Computed values

Q: What does r2SCAN meta-GGA give for Ba2CoNiSb2 (space group P-6m2) (remark: doubtful; without LO-TO splitting)?
A: The top zone-centre optical mode is 222 cm⁻¹.

Task: estimate the MACE-MPA-0 (machine-learned potential) result for SrPbHgO2Cl2 (space group Cm) (remark: without LO-TO splitting).
Answer: top zone-centre optical mode 541 cm⁻¹

Q: What does HSE06+D3(BJ) give for AgSbS16F6 (space group C2/c) (at 0.5 GPa) (remark: without LO-TO splitting)?
A: The top zone-centre optical mode is 659 cm⁻¹.

Q: What does MACE-MPA-0 (machine-learned potential) give for Cd2Al2O5 (space group R3m) (remark: without LO-TO splitting)?
A: The top zone-centre optical mode is 607 cm⁻¹.

Task: estimate the SevenNet-0 (machine-learned potential) result for Y2ScBiS6 (space group C2/m, monoclinic) (remark: without LO-TO splitting).
Answer: top zone-centre optical mode 295 cm⁻¹

Q: What does MACE-MPA-0 (machine-learned potential) give for Ru8Si (space group I4/mmm, tetragonal) (remark: without LO-TO splitting)?
A: The top zone-centre optical mode is 217 cm⁻¹.

Q: What does SevenNet-l3i5+D3(BJ) (machine-learned potential) give for a sheet of Bi2O2ClBr (-1% biaxial strain in its plane) (remark: without LO-TO splitting)?
A: The top zone-centre optical mode is 540 cm⁻¹.

Task: estimate the CHGNet 0.3.0 (machine-learned potential) result for AlB2-type HfB2 (+2% [0001] uniaxial strain) (remark: without LO-TO splitting).
Answer: top zone-centre optical mode 701 cm⁻¹

Q: What does PET-OMat-S (machine-learned potential) give for Ni6Ga2Cd (space group C2/m, monoclinic) (remark: without LO-TO splitting)?
A: The top zone-centre optical mode is 252 cm⁻¹.

Task: estimate the DFT (PBEsol) result for Zr3Pd5 (space group P4/mmm, tetragonal) (remark: without LO-TO splitting).
Answer: top zone-centre optical mode 220 cm⁻¹

Q: What does rVV10 give for C20H10N4S2 (space group P-1, triclinic) (pressure: 2 GPa) (remark: without LO-TO splitting)?
A: The top zone-centre optical mode is 3166 cm⁻¹.

Task: estimate the Stillinger-Weber (force field) result for Hg2Zn3Se4Te (space group Imm2) (remark: without LO-TO splitting).
Answer: top zone-centre optical mode 323 cm⁻¹

Q: What does vdW-DF give for ZrSiS (space group P4/nmm, tetragonal) (ε_biax = -3% in the (110) plane) (remark: without LO-TO splitting)?
A: The top zone-centre optical mode is 373 cm⁻¹.
Experimentally, unstrained ZrSiS (tetragonal PbFCl-type, P4/nmm) has a highest zone-centre phonon of 347 cm⁻¹ (single crystal, 300 K, Raman spectroscopy).

Q: What does SevenNet-l3i5 (machine-learned potential) give for NiSi2 (space group Fm-3m) (remark: without LO-TO splitting)?
A: The top zone-centre optical mode is 274 cm⁻¹.

Task: estimate the PET-OMat-S (machine-learned potential) result for CuPbH6 (space group R-3m, rhombohedral) (remark: without LO-TO splitting).
Answer: top zone-centre optical mode 1555 cm⁻¹

Task: estimate the DFT (PBEsol) result for Cs2Au2HfSe4 (space group C222, orthorhombic) (remark: without LO-TO splitting).
Answer: top zone-centre optical mode 235 cm⁻¹

Q: What does DFT (PBEsol) give for ordered Mg0.25Cd0.25Zn0.25Hg0.25Te (space group Pmm2, orthorhombic) (remark: without LO-TO splitting)?
A: The top zone-centre optical mode is 273 cm⁻¹.

Q: What does PET-MAD-S 1.6 (machine-learned potential) give for In2Ga2Al3P7 (space group R3m, rhombohedral) (remark: without LO-TO splitting)?
A: The top zone-centre optical mode is 462 cm⁻¹.

Q: What does PET-MAD-S 1.6+D3(BJ) (machine-learned potential) give for C10H4Br4N2 (space group Cc, monoclinic) (remark: without LO-TO splitting)?
A: The top zone-centre optical mode is 3207 cm⁻¹.

Task: estimate the r2SCAN meta-GGA result for a two-dimensional crystal of CdSnSeTe (remark: without LO-TO splitting).
Answer: top zone-centre optical mode 176 cm⁻¹

Q: What does DFT (PBEsol) give for ZrRuFeAl (space group F-43m, cubic) (remark: without LO-TO splitting)?
A: The top zone-centre optical mode is 306 cm⁻¹.

Q: What does EAM (force field) give for Ta2PtAl3 (space group R-3m, rhombohedral) (remark: doubtful: it relaxed to a cell whose proportions differ from the given one's by over 8%; without LO-TO splitting)?
A: The top zone-centre optical mode is 432 cm⁻¹.

Task: estimate the PET-OMat-S+D3(BJ) (machine-learned potential) result for Mo2SSe3 (space group P3m1) (-3% biaxial strain in the (0001) plane) (remark: without LO-TO splitting).
Answer: top zone-centre optical mode 446 cm⁻¹

Q: What does PET-OMat-S (machine-learned potential) give for MoPt5Cu4 (space group P4/mmm, tetragonal) (remark: without LO-TO splitting)?
A: The top zone-centre optical mode is 222 cm⁻¹.

Task: estimate the PET-OMat-S (machine-learned potential) result for Rh2AgCu3 (space group P4/mmm) (remark: without LO-TO splitting).
Answer: top zone-centre optical mode 244 cm⁻¹

Q: What does DFT (PBEsol) give for MnAu14Sn (space group P4/mmm) (remark: without LO-TO splitting)?
A: The top zone-centre optical mode is 164 cm⁻¹.

Task: estimate the MACE-MPA-0 (machine-learned potential) result for In2TiN3 (space group Cmmm, orthorhombic) (remark: without LO-TO splitting).
Answer: top zone-centre optical mode 473 cm⁻¹

Task: estimate the SevenNet-0 (machine-learned potential) result for LuNdO2 (space group R-3m, rhombohedral) (remark: without LO-TO splitting).
Answer: top zone-centre optical mode 491 cm⁻¹

Q: What does r2SCAN meta-GGA give for NbCoSi (space group F-43m) (on the lattice of MoCoSi) (remark: without LO-TO splitting)?
A: The top zone-centre optical mode is 361 cm⁻¹.

Q: What does optB88-vdW give for ZrRuIr2 (space group P4/mmm, tetragonal) (remark: without LO-TO splitting)?
A: The top zone-centre optical mode is 216 cm⁻¹.

Task: estimate the MACE-MPA-0 (machine-learned potential) result for SrTlO6Br (space group P312) (remark: without LO-TO splitting).
Answer: top zone-centre optical mode 577 cm⁻¹

Task: estimate the DFT (PBEsol) result for PbOsF6 (space group R-3, rhombohedral) (remark: without LO-TO splitting).
Answer: top zone-centre optical mode 606 cm⁻¹